Ti₃Mo₂C₂N₃ in R3m, rhombohedral
functional: DFT-PBEsol
average volume per atom: 10 Å^3/atom

ScGe2SbTe5 in P3m1
functional: DFT (LDA)
directionally averaged hole effective mass (harmonic mean): 0.195 mₑ

tetragonal plumbous oxide, uniaxially strained by +1% along [100]
functional: r2SCAN+rVV10
average volume per atom: 20 Å^3/atom
measured: unstrained PbO (P4/nmm): volume 19.84 Å³/atom (diffraction)

carbon dioxide (CO₂) in Pa3̄, cubic
functional: LAK
effective mass of electrons: 0.68 mₑ